- InGaSe3, sheet, -2% uniaxial strain in its plane, at right angles to a shortest lattice vector: PBE (remark: doubtful) conduction band minimum below the vacuum level 5.7 eV
- HfWO4 (space group P4/mmm, tetragonal), -1.5% axial strain in the [001] direction: revPBE density of states within about 0.2 eV of the Fermi energy 0.603 states/eV per atom
- TiGeO4 (space group F-43m, cubic): r2SCAN computed band gap E_g 4.8 eV
- ScAlN2 (space group P3m1), -3.6% uniaxial strain along [11-20], other dimensions held: PET-OMAD-S (machine-learned potential) elastic strain energy 13.73 meV atom⁻¹, uniaxial stress σ (positive in tension) -10.32 GPa
- ZrSnTe4 (space group P-4m2, tetragonal): PBEsol density of states within about 0.2 eV of the Fermi energy 0.564 states/eV per atom
- PdNiZn2 (space group Pmmm, orthorhombic): optB88-vdW density of states within about 0.2 eV of the Fermi energy 0.285 states/eV per atom, mean Fermi velocity ⟨v_F⟩ 7.907 10⁵ m/s
- B1 HfN: r2SCAN+rVV10 single-crystal elastic constant C44 129.3 GPa, Poisson's ratio from the Hill-averaged bulk and shear moduli 0.252, polycrystalline longitudinal elastic wave velocity v_l 6.105 km s⁻¹, v_t (polycrystal) 3.514 km s⁻¹, Θ_D (elastic) 514.6 K [observed: C44 150 GPa (295 K, neutron scattering), Poisson's ratio 0.25 (cubic), Debye temperature 421 K (calorimetric)]
- ordered In0.5Ga1.5O3 (space group Cm, monoclinic), +1.5% axial strain in the [010] direction: PBE computed direct band gap 1.593 eV [observed: In0.5Ga1.5O3 (alloy, monoclinic beta-Ga2O3 type (dominant), C2/m): band gap 4.55 eV (film)]
- Pb4Zn4S3Te5 (space group P3m1): MACE-MPA-0 (machine-learned potential) E_f -0.4 eV/atom
- rock-salt NdS, uniaxially strained by +2.4% along [001], zero transverse strain: PBEsol+U density of states within about 0.2 eV of the Fermi energy 0.537 states/eV per atom, mean Fermi velocity ⟨v_F⟩ 6.731 10⁵ m/s, spin polarization near the Fermi level 26.63 %, largest local magnetic moment (spin contribution) 2.949 μ_B, elastic strain energy 8.381 meV atom⁻¹, uniaxial stress σ (positive in tension) 4.808 GPa
- SnCSi2Se8 (space group P3m1): PBE+D3(BJ) (remark: doubtful: it includes the strain energy of another functional's geometry) E_f 0.5 eV/atom
- Ni2GaBi (space group Pmc21, orthorhombic), -1.2% axial strain in the [001] direction: PBEsol unit cell dimension a 3.717 Å, cell parameter along the b axis 6.037 Å, unit-cell parameter c 5.645 Å, D_calc 10.38 g/cm3, mean NN distance 2.447 Å, shortest Bi nearest-neighbour distance 2.612 Å
- ScInGa2O6 (space group R3, rhombohedral), shear strain of +1.5% between the [1-100] and [11-20] directions: PET-OMat-S (machine-learned potential) elastic strain energy 0.594 meV atom⁻¹, stress in shear 1.125 GPa
- RuCoTiSi6 (space group I4mm): PET-OMat-S (machine-learned potential) VRH shear modulus G 65.16 GPa, E_Hill 169.8 GPa, single-crystal elastic constant C11 169.1 GPa, single-crystal elastic constant C12 126.1 GPa, single-crystal elastic constant C13 116.4 GPa, single-crystal elastic constant C33 257.5 GPa
- PbZnSeTe (space group P3m1, trigonal): GW (G0W0@PBE) computed band gap E_g 1.0 eV
- CdAlInTe4 (space group I-4), at 1 GPa: HSE06@PBE computed band gap E_g 1.7 eV
- In4PAs3 (space group Pmm2), +3.6% biaxial strain in the (001) plane: PBE computed band gap E_g 0.0 eV
- fcc Cu: r2SCAN mean atomic volume 11 Å3/atom [observed: volume 11.58 Å³/atom (diffraction)]
- GaB2N2P (space group P3m1, trigonal): PBEsol mean atomic volume 10 Å3/atom
- 2H-SiC (space group P63mc), +0.75% shear strain between [1-100] and [0001]: PBEsol wavenumber of the lowest-lying optical phonon at the Brillouin zone centre (negative if imaginary) 253.3 cm-1, average high-frequency dielectric constant 7.157, orientationally averaged refractive index in the long-wavelength limit 2.675 [observed: unstrained SiC (2H, P63mc): refractive index 2.6686 (at 500 nm); unstrained SiC (P63mc): electronic permittivity 6.51 (in the basal plane, long-wavelength limit of Cauchy fit to measured indices)]
- Ba2InNbO6 (space group P4/mmm, tetragonal), under biaxial strain of +1% in the (001) plane: SevenNet-l3i5 (machine-learned potential) elastic strain energy 2.573 meV atom⁻¹, mean in-plane stress σ_∥ (positive = tensile) 2.699 GPa
- MnAl2O4 spinel: r2SCAN largest local magnetic moment (spin contribution) 4.352 μ_B [observed: ordered moment 3.3 μB (spinel, for Mn, neutron diffraction)]
- LaAlO3 (space group P3m1, trigonal): MACE-MPA-0 (machine-learned potential) (remark: doubtful: it relaxed to a cell whose proportions differ from the given one's by over 8%) mean atomic volume 14 Å3/atom [observed: LaAlO3 (Pm-3m): volume 11.11 Å³/atom (diffraction)]
- Ba2SrZr3O9 (space group Pmm2, orthorhombic): HSEsol computed band gap E_g 4.6 eV